Relaxed structures from a DFT study of Ge on Al's site in AlSb (F-43m)

They can include metastable forms and reference structures, such as a clean host or a free molecule. Learned potentials proposed many of the starting structures, and made any amorphous part.

A periodic cell (Al26GeSb27, charge -1), relaxed in r2SCAN+rVV10:
54
Lattice="9.2372 0 -9.2372 0 9.2372 -9.2372 9.2372 9.2372 0" pbc="T T T"
Al 15.38 15.405 -18.401
Sb 10.7 10.733 -17.018
Sb 13.819 13.804 -16.955
Sb 16.791 16.925 -16.756
Al 12.268 9.245 -15.446
Al 15.379 12.304 -15.388
Al 12.312 15.357 -15.396
Al 18.423 15.397 -15.366
Sb 10.763 7.705 -13.861
Sb 13.84 10.735 -13.872
Sb 10.752 13.803 -13.892
Sb 13.856 16.89 -13.856
Sb 7.678 10.803 -13.839
Sb 16.944 13.812 -13.837
Al 3.158 9.25 -12.378
Al 12.328 6.197 -12.307
Al 9.227 9.248 -12.319
Al 15.426 9.273 -12.281
Al 12.322 12.305 -12.333
Al 9.312 15.406 -12.325
Al 15.401 15.362 -12.314
Sb 10.966 16.92 -10.912
Sb 10.787 4.645 -10.781
Sb 7.691 7.696 -10.784
Sb 13.879 7.716 -10.75
Sb 4.64 10.805 -10.796
Sb 10.775 10.785 -10.774
Sb 13.877 13.812 -10.771
Sb 16.956 10.833 -10.747
Sb 7.724 13.933 -10.747
Al 12.354 15.392 -9.285
Ge 9.176 18.259 -9.301
Al 6.177 3.072 -9.217
Al 9.24 6.169 -9.234
Al 6.159 9.248 -9.246
Al 12.322 9.252 -9.222
Al 9.242 12.338 -9.232
Sb 7.692 4.646 -7.686
Sb 4.618 7.704 -7.709
Sb 10.787 7.699 -7.686
Sb 7.703 10.785 -7.697
Sb 13.845 10.804 -7.672
Sb 10.765 13.923 -7.71
Al 9.221 3.031 -6.208
Al 3.061 3.129 -6.169
Al 6.091 0.015 -6.082
Al 6.169 6.197 -6.142
Al 9.251 9.25 -6.148
Sb 4.623 4.649 -4.613
Sb 7.723 7.716 -4.588
Sb 10.8 10.799 -4.62
Al 0.015 3.069 -3.054
Al 6.189 3.141 -3.051
Al 3.034 3.034 -0.017
